Simulation summary

DFT (LDA) gives L10 FeNi (+3% strain applied along the [100] axis) (remark: not the ground state) a net magnetic moment of 0.00 μB/atom. Measurements on unstrained Fe0.5Ni0.5 (alloy, Fm-3m) find a saturation moment per atom of 1.65 μB (magnetisation). DFT (PBEsol) predicts that tetragonal Nb5Si3 in I4/mcm (+1.5% strain applied along the [100] axis) has a volume of 15.9 Å³/atom. When unstrained Nb5Si3 (I4/mcm) is measured, the volume is 16.03 Å³/atom (diffraction). hybrid DFT (HSE06) gives tetragonal Hf3Sr4O10 in I4/mmm ((110)-plane biaxial strain: +0.5%) a calculated band gap of 5.25 eV. PBEsol+D3(BJ) predicts that Xe in P63/mmc (at 2 GPa) has a hole mass (harmonic mean over directions) of 0.884 m_e. EAM (force field) predicts that tetragonal Cu2CoMo in P4/mmm has a lowest optical phonon at the zone centre (negative if imaginary) of 138.6 cm⁻¹. SOGGA gives monoclinic Cd2Sn2Se3Te in C2/m (at a pressure of 0.5 GPa) a volume of 24.8 Å³/atom. hybrid DFT (HSE06) predicts that rhombohedral LiCuPdLa in R3m has a calculated band gap of 0.00 eV. RPA@PBEsol gives tetragonal NiMnTa2 in P4/mmm (remark: doubtful: it includes the strain energy of another functional's geometry) a formation energy of -0.13 eV/atom. GLLB-SC predicts that monoclinic TiBaS4 in C2/c ((100)-plane biaxial strain: -2%) has a calculated smallest direct gap of 2.616 eV. mBEEF predicts that monoclinic TaCsCl6 in C2/m has a volume of 34.2 Å³/atom. PET-OMat-S (machine-learned potential) gives orthorhombic HgMg3Se2Te2 in Amm2 a volume of 31.3 Å³/atom. DFT (PBEsol) predicts that triclinic Cu2HPTe4 in P1 has a density of states within about 0.2 eV of the Fermi level of 0.094 states/eV per atom. MACE-MPA-0 (machine-learned potential) gives hexagonal NbNaSe2 in P-6m2 a volume of 21.0 Å³/atom. Experimentally, NbNaSe2 (P63/mmc) has a volume of 20.10 Å³/atom (diffraction). DFT (PBEsol) gives PdPt5 in C2/m a density of states within about 0.2 eV of the Fermi level of 1.768 states/eV per atom. PBE0 gives SnGeSi8 in Imm2 a calculated smallest direct gap of 1.514 eV. DFT (PBEsol) predicts that tetragonal CoIr9Ru2 in P4/mmm ((100)-plane biaxial strain: -0.5%) has a volume of 13.6 Å³/atom.